PET-OMat-S (machine-learned potential) gives BeZn2Te3 (space group Imm2) a V/N of 27 Å^3/atom.

PBEsol gives CdY2O4 (space group No. 63) a V/N of 14 Å^3/atom.

r2SCAN gives TiWZn4 (space group No. 123) a V/N of 14 Å^3/atom.

PBEsol predicts that Al2Ga2P3As (space group No. 156) has a V/N of 21 Å^3/atom.

OFR2 predicts that LaYSiSe (space group No. 160) has a V/N of 26 Å^3/atom.

AM05 predicts that GeTa2C2Sn (space group No. 119) has a V/N of 17 Å^3/atom.

In experiments on Ca2SiO4 (P21/c), the volume is 12.36 Å³/atom (diffraction). SevenNet-0 (machine-learned potential) gives calcium orthosilicate (Ca2SiO4) (space group No. 55) a V/N of 11 Å^3/atom.

HSE06+D3(BJ) gives 1T-vanadium(IV) sulfide (space group No. 164) a V/N of 16 Å^3/atom.

PET-MAD-S 1.6 (machine-learned potential) predicts that CaLa2PtN (space group P4/mmm) has a V/N of 23 Å^3/atom.

BLYP gives Li3PTeSe3 (space group No. 8) (+1.5% biaxial strain in the (100) plane) a V/N of 27 Å^3/atom.

PBEsol predicts that HfTaGe (space group I4/mmm) has a V/N of 18 Å^3/atom.

r2SCAN gives Li3NbS3Te (space group No. 160) (-2% biaxial strain in the (0001) plane) a V/N of 29 Å^3/atom.

HSE06 predicts that SrCaIr4Ge4 (space group No. 65) has a V/N of 18 Å^3/atom.

SevenNet-l3i5 (machine-learned potential) gives K4Pd2SO5 (space group Cm) a V/N of 17 Å^3/atom.

PET-OMAD-S (machine-learned potential) gives Be3HgTe4 (space group No. 215) a V/N of 25 Å^3/atom.

GFN1-xTB (tight binding) predicts that In3GaAlP5 (space group No. 8) (at 2 GPa) has a V/N of 24 Å^3/atom.

Measurements on Ge (Fd-3m) find a volume of 22.64 Å³/atom (298 K, diffraction). GFN1-xTB (tight binding) gives hexagonal-diamond germanium a V/N of 24 Å^3/atom.

r2SCAN gives Ta5Zn (space group No. 189) a V/N of 18 Å^3/atom.

optB88-vdW gives K2CdGeSe4 (space group No. 121) a V/N of 28 Å^3/atom.

PBEsol gives WRh2 (space group No. 71) a V/N of 14 Å^3/atom.

Experimentally, BaS2 (C2/c) has a volume of 29.04 Å³/atom (diffraction). LDA gives barium disulfide (BaS2) (space group No. 71) a V/N of 28 Å^3/atom.

Measurements on SnTe (Fm-3m) find a volume of 31.45 Å³/atom (diffraction). r²SCAN+rVV10 gives stannous telluride (SnTe) (space group No. 36) a V/N of 32 Å^3/atom.

Measurements on SnO2 (P42/mnm) find a volume of 11.92 Å³/atom (diffraction). r2SCAN gives tin(IV) oxide (SnO2) (space group No. 4) a V/N of 22 Å^3/atom.

PBEsol gives Ru2AgCu5 (space group No. 123) a V/N of 13 Å^3/atom.